DFT results

1. zinc-blende lead selenide: GW (G₀W₀@PBE) theoretical electronic band gap 0.95 eV [measured: PbSe (Fm-3m): band gap 0.26 eV (295 K, optical absorption edge)]
2. cubic distrontium silicide [Fm-3m]: r²SCAN ν (Hill average) 0.237, isotropic aggregate V_P 4.355 km/s, speed of sound (shear waves, polycrystal) 2.556 km/s, θ_D from the mean sound velocity 253.0 K
3. BaCaHf2O6 [Pm], +2.25% uniaxial strain along [010]: HSE06@PBE theoretical electronic band gap 5.23 eV
4. In2GaAlN4 [Pmm2]: mBJ theoretical electronic band gap 1.55 eV